First-principles data

With MACE-MPA-0 (machine-learned potential), we obtain for SnSi8C (space group R3m, no. 160) a softest optical mode frequency at q = 0 (negative if unstable) of 45.47 cm-1.
Calculations on SrMnIn3 (space group Pm-3m) with DFT (r2SCAN) yield a Debye characteristic temperature from elastic data of 219.2 K.
Calculations on ordered Hg0.75Zn0.25S (space group Amm2, no. 38) with SOGGA11 yield a Debye characteristic temperature from elastic data of 202.3 K.
Calculations on Ti3Pt4Bi4 (space group I-42m) (+2% biaxial strain in the (100) plane) with DFT (r2SCAN) yield a calculated minimum direct energy gap of 0.963 eV.
With HISS, we obtain for TiCoNiAl (space group F-43m, no. 216) (remark: doubtful) a largest on-site spin moment of 1.673 Bohr magnetons.
With DFT (r2SCAN), we obtain for HfRh2P2 (space group P-3m1) a density of 9.576 g cm⁻³, a mean nearest-neighbour distance of 2.380 Å, an a-axis lattice constant of 3.847 Å, a c-axis length of 6.039 Å and a mean distance d_avg of the 4 nearest atoms from the Rh site of 2.327 Å.
With HSE06+D3, we obtain for C12H8AgN5O3 (space group C2, no. 5) a volume per atom of 11.2 A^3/atom. Measurements on C12H8AgN5O3 (C2) find a volume of 11.46 Å³/atom (293 K, diffraction).
Calculations on BaFe2Sb4O14 (space group C2/c, no. 15) with DFT (PBEsol) yield a density of 5.267 g cm⁻³, a mean nearest-neighbour distance of 1.915 Å, an a-axis lattice constant of 11.36 Å, a length of lattice vector b of 10.61 Å, a c-axis length of 10.07 Å and a β angle of the conventional unit cell of 93.76 degrees.
Calculations on TiPtCoCu (space group Pmmm) with DFT-LDA (remark: doubtful: it includes the strain energy of another functional's geometry) yield a ΔH_f of -0.52 eV atom⁻¹.
Calculations on Pb3SnS4 (space group Cmmm, no. 65) with SOGGA yield a relative energy vs. the C2/m ordering with 42% heteroatomic pairs of 0.976 meV/atom.
Calculations on Zr3Se (space group Cmcm, no. 63) ([010] axis strained uniaxially by +4.5%) with r²SCAN-L yield a calculated VBM–CBM gap of 0.00 eV.
With SCAN, we obtain for ordered Si0.25Ge0.75 (space group P-4m2, no. 115) (remark: doubtful: it includes the strain energy of another functional's geometry) a ΔH_f of 0.02 eV atom⁻¹.
Calculations on C10H14FeN4O12 (space group P-1, no. 2) with r²SCAN+rVV10 yield a largest on-site spin moment of 3.625 Bohr magnetons.
Calculations on bcc yttrium (under an applied pressure of 2 GPa) with TM yield a calculated VBM–CBM gap of 0.00 eV. As measured, Y (phase not stated) at ambient pressure has a band gap of 0 eV (metallic, no gap).
Calculations on ordered Cs1.5K0.5AgAs (space group Pm, no. 6) with hybrid DFT (HSE06) yield a mean distance d_avg of the 2 nearest atoms from the As site of 2.549 Å.
With SCAN, we obtain for Si2CGe (space group Pmc2_1, no. 26) (-1.5% biaxial (100) strain at constant perpendicular cell length) a calculated VBM–CBM gap of 0.00 eV.
With DFT (r2SCAN), we obtain for InBiTe2 (space group C2/c, no. 15) a ΔH_f of -0.13 eV atom⁻¹.
With r²SCAN+D3(BJ), we obtain for C22H8NiO6S12 (space group P2_1/c, no. 14) a softest optical mode frequency at q = 0 (negative if unstable) of 11.13 cm-1.
Calculations on ordered Cd0.875Zn0.125Se0.125Te0.875 (space group R3m, no. 160) ((0001) plane strained biaxially by -1%) with DFT (r2SCAN) yield a volume per atom of 33.2 A^3/atom.
Calculations on CaSn2O5 (space group C2/c, no. 15) with hybrid DFT (HSE06) yield a CBM effective mass of 0.32 mₑ.
Calculations on FePt2Ga (space group I4/mmm, no. 139) ([001] axis strained uniaxially by +2%) with OFR2 yield a near-Fermi-level density of states (DOS, window half-width ≈ 0.2 eV) of 0.394 states/eV per atom, a mean magnitude of the group velocity on the Fermi surface of 5.603 10⁵ m/s, a spin polarization ratio near the Fermi energy of -35.08 % and a largest on-site spin moment of 2.995 Bohr magnetons.
With DFT (r2SCAN), we obtain for V2MnPd9 (space group P4/mmm) a ΔH_f of -0.32 eV atom⁻¹.
With DFT (PBEsol), we obtain for cubic cesium lead trichloride (space group Pm-3m, no. 221) (uniaxial [110] strain of +3%, laterally clamped) a strain energy of 3.286 meV/atom and a tension-positive uniaxial stress of 1.068 GPa.
With DFT (PBEsol), we obtain for iron digermanide (space group P4/mmm, no. 123) (ISPIN = 1) an a-axis lattice constant of 2.811 Å, a c-axis length of 5.353 Å, a density of 7.895 g cm⁻³ and a mean nearest-neighbour distance of 2.458 Å. Measurements on FeGe2 (tetragonal, I4/mcm) find a density of 7.7 g/cm³.